Computed values

## lead cadmium sulfide Pb4CdS5 (#87)
r²SCAN+rVV10 results
hole effective mass mh* harmonically averaged over directions: 0.339 m₀

## scandium tin germanide ScSn2Ge (#63)
MVS results
density of states N(E) averaged over approximately EF ± 0.4 eV: 0.285 states/eV per atom

## Hf8C3N4 (C2/m), Sn substituting for Hf (next to 1 C and 4 N), 1 in 16
PBEsol results
density of states N(E) averaged over approximately EF ± 0.4 eV: 0.275 states/eV per atom

## lanthanum aluminum germanide La2Al2Ge (#63), neutral point defect Ge_i, 30-atom supercell, elemental reference states
PBEsol results
formation energy: 1.24 eV

## aluminum vanadium oxide Al2VO5 (#63), (001) facet, 14.3-Å-thick slab
r²SCAN results
density of states N(E) averaged over approximately EF ± 0.2 eV: 0.092 states/eV per atom
near-EF spin polarization: 100 %
maximum site-projected spin moment: 0.908 Bohr magnetons

## Ti5Pd intermetallic (#123), (110) facet, 4.1-Å-thick slab
PBEsol results
surface energy: 1.82 J m-2

## PtOF2 (#29), 2D form, layer number N = 1
SevenNet-l3i5+D3(BJ) (machine-learned potential) results
enthalpy of formation: -0.92 eV per atom

## MgZn3O4 (Cmcm), Al substituting for Mg, 1 in 4
r²SCAN results
unit-cell parameter a: 7.840 Å
lattice constant b: 7.757 Å
unit cell dimension c: 6.486 Å
average bond length at the dopant site (4 nearest neighbors): 1.792 Å
relative change in mean atomic volume: -0.093 %

## magnesium mercury zinc telluride Mg2HgZnTe4 (#115), point defect Al_Hg, 1 in every 4 substituted
HSE06 results
theoretical largest spacing between adjacent energy levels near the Fermi level: 1.749 eV
theoretical energy of the lowest unoccupied state relative to the highest occupied state: 0.000 eV

## radium gallium bromide RaGa2Br6 (#146)
rev-vdW-DF2 results
remark: doubtful: it includes the strain energy of another functional's geometry
enthalpy of formation: -1.43 eV per atom

## SnGe2Si3N8 (#160), neutral point defect V_N (next to 3 Si and 1 Sn), 28-atom supercell, elemental reference states
r²SCAN results
formation energy: 3.38 eV

## Ru2CoCuAl2 intermetallic (#123), (101) facet, 8.3-Å-thick slab
HSE06 results
density of states N(E) averaged over approximately EF ± 0.2 eV: 0.537 states/eV per atom

## La7Rh3 intermetallic (#186), point defect Sr_La (site 2 of 3), 1 in every 28 substituted
HSE06 results
theoretical energy of the lowest unoccupied state relative to the highest occupied state: 0.000 eV

## AlGaNAs(110) slab (#17), 7.1-Å-thick slab
LDA results
ionization potential (IP): 5.01 eV

## scandium iridium silicide Sc4Ir2Si, (0001)-cut slab, ca. 15 Å thick, in the ordered crystal's own setting
HSE06 results
work function φ: 2.61 eV

## vanadium hafnium molybdenum oxide V2HfMoO8 (#35), (010) facet, 10.0-Å-thick slab
LDA results
remark: doubtful: it includes the strain energy of another functional's geometry
surface energy: 1.14 J m-2

## Ni3Sn-type Rh3Mo
MACE-MPA-0 (machine-learned potential) results
enthalpy of formation: -0.24 eV per atom

## beta-zinc diphosphide, point defect Br_Zn (site 1 of 2), 1 in every 16 substituted
HSE06 results
remark: doubtful: this method may have relaxed the cell to another structure than the given one
theoretical largest spacing between adjacent energy levels near the Fermi level: 0.694 eV
theoretical energy of the lowest unoccupied state relative to the highest occupied state: 0.582 eV
total spin magnetic moment of the cell: 1 Bohr magnetons
maximum site-projected spin moment: 0.320 Bohr magnetons
experiment: undoped ZnP2 (beta, monoclinic, P21/c): band gap = 1.6 eV (exciton optical spectroscopy)

## barium gold indium germanide Ba2AuIn4Ge3 (#115), neutral point defect V_Ba, 30-atom supercell, elemental reference states
PET-OMAD-S (machine-learned potential) results
formation energy: 2.76 eV

## barium rhodium bismuth oxide BaRhBiO6 (#149), (11-20) facet, 5.4-Å-thick slab
HSE06 results
total magnetic moment per atom: 0.00 Bohr magnetons per atom

## V5Si3 (P63/mcm), Nb substituting for V (15-fold site), 1 in 20
r²SCAN results
remark: doubtful
unit-cell parameter a: 7.098 Å
unit cell dimension c: 4.814 Å
average bond length at the dopant site (15 nearest neighbors): 2.910 Å
relative change in mean atomic volume: 0.715 %

## MgPb6S7 (P-1), Te substituting for S (site 4 of 4), 1 in 14
r²SCAN results
unit-cell parameter a: 5.935 Å
lattice constant b: 7.270 Å
unit cell dimension c: 9.396 Å
average bond length at the dopant site (6 nearest neighbors): 3.095 Å
relative change in mean atomic volume: 2.319 %

## MoRuNi intermetallic, (010)-cut slab, thickness ≈ 8 Å, indices referred to the ordered cell, Ir substituted for the outermost Ni
PBEsol results
density of states N(E) averaged over approximately EF ± 0.2 eV: 1.086 states/eV per atom

## Pt2NiIn4 intermetallic (#166), (10-11) facet, 10.9-Å-thick slab
r²SCAN results
density of states N(E) averaged over approximately EF ± 0.2 eV: 0.491 states/eV per atom

## Ba3Be3As2PH3 (R3)
PBEsol results
electron effective mass: 1.41 m₀

## strontium magnesium gold silicide Sr2MgAu4Si3 (#115), neutral point defect Au_i, 40 atoms per supercell
PBEsol results
largest host-atom relaxation distance: 0.557 Å

## Ir5Mg2B2Ge (#127), point defect P_B, 1 in every 8 substituted
HSE06 results
remark: doubtful: it includes the strain energy of another functional's geometry
substitution energy E_sub: 1.13 eV

## CrGeO4(110) slab (#109), 8.8-Å-thick slab
HSE06 results
remark: doubtful
theoretical bandgap: 0.54 eV

## zirconium titanium vanadium nitride Zr2TiVN4 (#160), (11-20) facet, 4.6-Å-thick slab
HSE06 results
theoretical bandgap: 0.00 eV

## iridium palladium silicide IrPdSi2 (#11)
r²SCAN results
unit-cell parameter a: 5.453 Å
lattice constant b: 3.517 Å
unit cell dimension c: 6.082 Å
volumetric mass density: 10.10 g/cm^3
average nearest-neighbour interatomic distance: 2.410 Å
cell angle beta (conventional cell): 90.70 degrees

## Sc5As2Se2 (#64), vanadium substituting for Sc (next to 4 As and 2 Se), 1 in every 20 substituted
r²SCAN results
substitution energy E_sub: 1.35 eV

## La2AlSi (Pmc21), (010) surface, 12.1 Å film
HSE06 results
theoretical bandgap: 0.00 eV